Task: estimate the rVV10 result for HOF (space group P212121) (at 3 GPa).
Answer: cell volume per atom 8.2 Å3/atom

Q: What does PBEsol give for half-Heusler ZrIrSb?
A: The cell volume per atom is 20.8 Å3/atom.

When SrV2O6 (Pnma) is measured, the volume is 12.49 Å³/atom (diffraction).
Q: What does GAM give for SrV2O6 (space group C2/m)?
A: The cell volume per atom is 16.7 Å3/atom.

Task: estimate the PBEsol result for SiTe2 (space group I-42d).
Answer: cell volume per atom 32.4 Å3/atom

In experiments on YAlGe (Cmcm), the volume is 20.31 Å³/atom (diffraction).
Q: What does PBEsol give for YAlGe (space group #189)?
A: The cell volume per atom is 19.8 Å3/atom.

Task: estimate the HSE06 result for TiVSi$_2$C$_4$ (space group #6).
Answer: cell volume per atom 11.2 Å3/atom

Task: estimate the PBEsol result for Au$_3$AsTe$_4$ (space group #121) (+0.75% isotropic strain within the (001) plane).
Answer: cell volume per atom 30.1 Å3/atom

Q: What does PET-OMAD-S (machine-learned potential) give for Mg$_2$Pd$_2$Al (space group #71) (+1.5% strain applied along the [001] axis)?
A: The cell volume per atom is 17.4 Å3/atom.

Task: estimate the r2SCAN+D3(BJ) result for ZrPt$_2$SSe$_5$ (space group #156).
Answer: cell volume per atom 22.1 Å3/atom

In the lab, LaCuS2 (P21/c) shows a volume of 20.70 Å³/atom (diffraction).
Q: What does MACE-MPA-0 (machine-learned potential) give for LaCuS$_2$ (space group #156)?
A: The cell volume per atom is 23.2 Å3/atom.

Q: What does WC give for Mg$_4$ZnCdSe$_6$ (space group #12)?
A: The cell volume per atom is 20.7 Å3/atom.

Q: What does LDA give for SrAuIn$_2$Ge (space group #107) (-0.5% strain applied along the [110] axis)?
A: The cell volume per atom is 23.3 Å3/atom.

Q: What does Stillinger-Weber (force field) give for ordered Hg$_{0.4}$Zn$_{0.6}$S (space group #160) (+2% strain applied along the [11-20] axis)?
A: The cell volume per atom is 21.9 Å3/atom.

Task: estimate the LDA result for ZrSnSe2Te2 (space group P3m1).
Answer: cell volume per atom 26.3 Å3/atom

Q: What does PBEsol give for Cd3HgS2Se2 (space group R3m)?
A: The cell volume per atom is 26.5 Å3/atom.

Task: estimate the SevenNet-0 (machine-learned potential) result for Ir$_2$ZnAl (space group #123).
Answer: cell volume per atom 14.1 Å3/atom

Task: estimate the PBEsol result for Rh$_2$AgIn$_3$ (space group #123).
Answer: cell volume per atom 17.2 Å3/atom

Q: What does PET-OMat-S (machine-learned potential) give for NaLi2BiI6 (space group R3)?
A: The cell volume per atom is 36.8 Å3/atom.

Task: estimate the LDA result for mercury(II) hexafluorosilicate (space group #148).
Answer: cell volume per atom 11.6 Å3/atom

Q: What does SCAN give for KGeSb (space group P3m1)?
A: The cell volume per atom is 31.5 Å3/atom.

Q: What does LDA give for Al5P3As2 (space group Cm)?
A: The cell volume per atom is 20.9 Å3/atom.

Q: What does r2SCAN give for Ti5NbRh2 (space group P-4m2)?
A: The cell volume per atom is 15.9 Å3/atom.

In experiments on unstrained HgS (P3221), the volume is 23.55 Å³/atom (diffraction).
Task: estimate the HSE06+D3(BJ) result for alpha-mercury sulfide (+1% isotropic strain within the (0001) plane).
Answer: cell volume per atom 23.3 Å3/atom

Q: What does r2SCAN give for tetragonal silver zinc vanadium telluride (Ag2ZnVTe4) (space group I-4, tetragonal)?
A: The cell volume per atom is 30.2 Å3/atom.